InGaS₂, sheet; DFT (PBE); in-plane ⟨Y2D⟩: 62.41 N/m
PtNiGeSi (No. 6), (100) biaxial strain, ε = +1%; DFT (PBEsol); DOS near EF (about ±0.2 eV): 0.266 states/eV per atom; mean in-plane normal stress in the tension-positive convention: 2.446 GPa
Pb₂SSe (No. 129); r2SCAN meta-GGA; cell volume per atom: 28 A^3/atom
CuHgO₂ (No. 156); RPBE; DOS near EF (about ±0.2 eV): 0.915 states/eV per atom; average electron speed at the Fermi level: 1.670 10⁵ m/s
Y₂InN₃ (No. 71); DFT (PBEsol); B0: 169 GPa
LuPd3 (Pm-3m); r2SCAN meta-GGA; cell volume per atom: 17 A^3/atom [experimental value: volume = 16.35 Å³/atom (diffraction)]
PbSn (No. 166), (10-10) biaxial strain, ε = -1.5%; PW91; calculated bandgap: 0.0 eV
Li₂Be₂CTe (No. 99), under 20 GPa pressure; PBEsol+D3; DOS near EF (about ±0.2 eV): 0.165 states/eV per atom
Mn₃NiN (No. 123), -0.5% strain applied along the [110] axis; DFT (PBEsol) (remark: doubtful); ⟨ε⊥⟩: 0.140 %
BaSeO₃ (No. 11); HSEsol; calculated bandgap: 5.1 eV
InGa₃Sb₄ (No. 160), in the InAl₃Sb₄ lattice; PET-OMAD-S (machine-learned potential); lowest zone-center optical phonon frequency (negative if imaginary): 29.72 cm⁻¹
PbSbAsO₆ (No. 163), (0001) biaxial strain, ε = +1.2%; DFT-LDA; cell volume per atom: 13 A^3/atom
wurtzite InN; PBE+D3(BJ); B0: 128 GPa [experimental value: bulk modulus = 125 GPa (wurtzite, X-ray diffraction)]
Sb2Sr2CaFe2O8 (I4/mmm); r2SCAN+rVV10 (remark: doubtful: the average over energy may be far from the value at the Fermi level itself, and can even change the other way); DOS near EF (about ±0.4 eV): 0.268 states/eV per atom; electron spin polarization in an energy window around EF: -42.11 %
Mo₂S₃Se (No. 156), +1.5% strain applied along the [1-100] axis; GFN1-xTB (tight binding) (remark: doubtful: it relaxed to a cell whose proportions differ from the given one's by over 8%); total energy per atom referenced to zero strain: 1.632 meV per atom; uniaxial stress σ (positive in tension): 1.867 GPa
SnGe₁₁ (No. 156); DFT (PBEsol); E_f: 0.0 eV per atom
Sr₅Sb₃O₁₂ (No. 2), +1.6% [010] uniaxial strain, lateral dimensions fixed; DFT (PBE); DOS near EF (about ±0.4 eV): 0.099 states/eV per atom; total energy per atom referenced to zero strain: 1.926 meV per atom; uniaxial stress σ (positive in tension): 2.860 GPa
SnSiC₂ (No. 156); DFT-LDA; directionally averaged hole effective mass (harmonic mean): 0.543 mₑ; VRH shear modulus G: 134.7 GPa; Young's modulus E in the Hill approximation: 323.1 GPa; single-crystal elastic constant C11: 371.4 GPa; single-crystal elastic constant C12: 97.37 GPa
GaAl₂AsSb₂ (No. 44), under 6 GPa pressure; r2SCAN meta-GGA; lowest zone-center optical phonon frequency (negative if imaginary): 60.37 cm⁻¹
Cu2InGaSe4 (I-4); HSE06 hybrid DFT; calculated bandgap: 1.1 eV
Hf₄SnGeSi₂O₁₆ (No. 115), (001) biaxial strain, ε = -0.75%; DFT (PBE); ε⊥ (normal to the (001) plane): 0.556 %
rhombohedral Sb (No. 166), under 3 GPa pressure; DFT (PBE); lattice constant a: 4.318 angstrom; c lattice constant: 10.99 angstrom; density ρ: 6.836 g/cm³; average nearest-neighbour interatomic distance: 2.932 angstrom; shortest Sb–X distance (X in the first shell): 2.932 angstrom; longest Sb–neighbour distance in the first coordination sphere: 2.932 angstrom [experimental value: Sb (rhombohedral, R-3m) at ambient pressure: a = 4.31, c = 11.25 Å; Sb (trigonal, R-3m) at ambient pressure: density = 6.62 g/cm³ (293 K)]
AlGa₃P₄ (No. 215); LDA (VWN); directionally averaged hole effective mass (harmonic mean): 0.243 mₑ
MgB2H8 (P42nm), -0.5% biaxial strain in the (100) plane; HSE06@PBE; calculated minimum direct energy gap: 6.600 eV
Cs₂SnBrI₅ (No. 107); PET-OMAD-S (machine-learned potential); cell volume per atom: 42 A^3/atom
Ru4Pb3Si (R3); r2SCAN meta-GGA; cell volume per atom: 18 A^3/atom
AlSi2TaO8 (I-4m2); SevenNet-0 (machine-learned potential) (remark: without LO-TO splitting); highest Γ-point phonon frequency: 1043 cm⁻¹
P, sheet, biaxially strained in plane by +1.6%; SevenNet-l3i5 (machine-learned potential); total energy per atom referenced to zero strain: 3.637 meV per atom; avg. in-plane σ2D (tension > 0): 0.920 N/m
CsI (No. 225); DFT (PBE); cell volume per atom: 61 A^3/atom [experimental value: CsI (Pm-3m): volume = 47.62 Å³/atom (diffraction)]
corundum-type In2O3 (R-3c); PBE+D3; E_f: -1.6 eV per atom [experimental value: formation enthalpy = -925.92 kJ/mol (α, 298 K)]
Au₂ZnSnSe₄ (No. 39); PET-OMAD-S (machine-learned potential); cell volume per atom: 26 A^3/atom
In₆Ga₂Te₇S (No. 38); r2SCAN+rVV10 (remark: doubtful: it includes the strain energy of another functional's geometry); E_f: -0.4 eV per atom